Calculated properties

Within DFT (r2SCAN), BaAl2Se4 (Ama2, no. 40) is found to have a lowest ω_opt(Γ) (< 0 if imaginary) of -38.98 1/cm, a mean high-frequency relative permittivity of 4.761 and a direction-averaged n(0) of 2.182.

KNO3 (R32, no. 155) was studied in r²SCAN0, where its atomic volume equals 17.1 Å^3/atom. Experiment gives KNO3 (R3m) a volume of 15.04 Å³/atom (123 K, diffraction).

Within hybrid DFT (HSE06), SrAgAl2Si (Imm2, no. 44) is found to have an atomic volume of 20.9 Å^3/atom.

Within r²SCAN+rVV10, wurtzite AlN (P63mc, no. 186) is found to have an atomic volume of 10.4 Å^3/atom. When it is measured, the volume is 10.43 Å³/atom (diffraction).

Mo2N (R-3m, no. 166) (under an applied pressure of 2 GPa) was studied in DFT (LDA), where its atomic volume equals 11.5 Å^3/atom. Measurements on Mo2N (I41/amd) at ambient pressure find a volume of 11.76 Å³/atom (diffraction).

Within PET-MAD-S 1.6 (machine-learned potential), Pb2Ge2SeSTe2 (Pm, no. 6) is found to have a ΔE_f of -0.32 eV atom⁻¹.

Co2HfSi2 (I4/mmm) was studied in CHGNet 0.3.0 (machine-learned potential), where its atomic volume equals 13.3 Å^3/atom.

Cd4PbS5 (I4/mmm) was studied in rev-vdW-DF2, where its density of states within about 0.2 eV of the Fermi energy equals 0.080 states/eV per atom.

Within DFT (r2SCAN), Ba2ScAsS3O3 (Fmm2, no. 42) (remark: doubtful: the cell and its end members may not have kept one structure) is found to have a formation energy referenced to the Fm-3m phases of Ba2ScAsO6 and Ba2ScAsS6 of 149.6 meV atom⁻¹.

BaMg2SeS2 (Immm) was studied in DFT (LDA), where its average electron effective mass equals 0.37 m_0.

Ca2ZnAl (Cmcm, no. 63) was studied in PET-OMAD-S (machine-learned potential) (remark: without LO-TO splitting), where its highest-frequency Γ mode without LO–TO splitting equals 302 1/cm.

Within r²SCAN+rVV10, RhCo5 (P4/mmm, no. 123) (same cell size and shape as RhCu5) is found to have a net magnetization of 1.74 μB/atom.

Within PET-OMat-S (machine-learned potential), GaAlNAs (P-4m2, no. 115) (same cell size and shape as GaAlNP) (remark: without LO-TO splitting) is found to have a highest-frequency Γ mode without LO–TO splitting of 569 1/cm.

Within DFT (r2SCAN), GaVO4 (C2/m, no. 12) (same cell size and shape as AlVO4) is found to have a theoretical direct band gap of 2.734 eV.

ThCr2Si2-type SrCo2Si2 (I4/mmm) (+0.5% biaxial strain in the (001) plane) was studied in r²SCAN+rVV10, where its atomic volume equals 16.3 Å^3/atom.

Within DFT (r2SCAN), Ba2AgAuAs2 (P-6m2, no. 187) is found to have an a of 4.598 angstrom, a lattice constant c of 9.072 angstrom, a ρ of 7.290 g/cm³ and a mean NN distance of 2.933 angstrom.